1. SnW2MoS8 [#156], -1% strain applied along the [11-20] axis: GFN1-xTB (tight binding) (remark: doubtful: it relaxed to a cell whose proportions differ from the given one's by over 8%) calculated Eg^dir 0.959 eV
2. LuAgSb4O12 [#2]: DFT (r2SCAN) (remark: doubtful: the gap is so narrow that the bands may be crossed or inverted) calculated Eg^dir 0.707 eV
3. Ge2Sc2Te5 [P-3m1], +2% uniaxial strain along [1-100]: HSEsol calculated Eg^dir 1.036 eV
4. K2Zn3P2I2 [#46]: mBJ calculated Eg^dir 3.408 eV
5. SnSSe [#12], -1% strain applied along the [010] axis: PBE+D3(BJ) calculated Eg^dir 1.062 eV
6. Sn3GeSi2N8 [Pm], +3% biaxial strain in the (001) plane, other dimensions held: HSE06@PBE calculated Eg^dir 2.416 eV
7. BaSnS3 [#194]: DFT (r2SCAN) calculated Eg^dir 0.935 eV
8. CdSnO2 [#99]: rev-vdW-DF2 calculated Eg^dir 1.035 eV
9. NaCl-type silver chloride: PBE+D3(BJ) calculated Eg^dir 3.020 eV; vs measured: smallest direct gap = 5.15 eV
10. Ga2SeS [R3m]: GW (G0W0@PBE) calculated Eg^dir 2.118 eV
11. SrPbHf2O6 [#38]: HSE06@PBE calculated Eg^dir 4.744 eV
12. GaN (gallium nitride), +1% equibiaxial strain in (0001): GW (G0W0@PBEsol) calculated Eg^dir 2.999 eV; vs measured: unstrained GaN (wurtzite, P63mc): band gap = 3.5 eV
13. HfGeO4 [Cmmm]: DFT-PBE (remark: doubtful) calculated Eg^dir 1.505 eV
14. ordered Cd0.5Zn0.5Cl2 [#82], -1% equibiaxial strain in (100): HSE06@PBE calculated Eg^dir 5.001 eV
15. Ge3Si [P63mc], -1.6% biaxial strain in the (0001) plane: DFT-PBEsol (remark: doubtful: the gap is so narrow that the bands may be crossed or inverted) calculated Eg^dir 0.347 eV
16. SnWO5 [#107]: DFT-PBEsol calculated Eg^dir 2.023 eV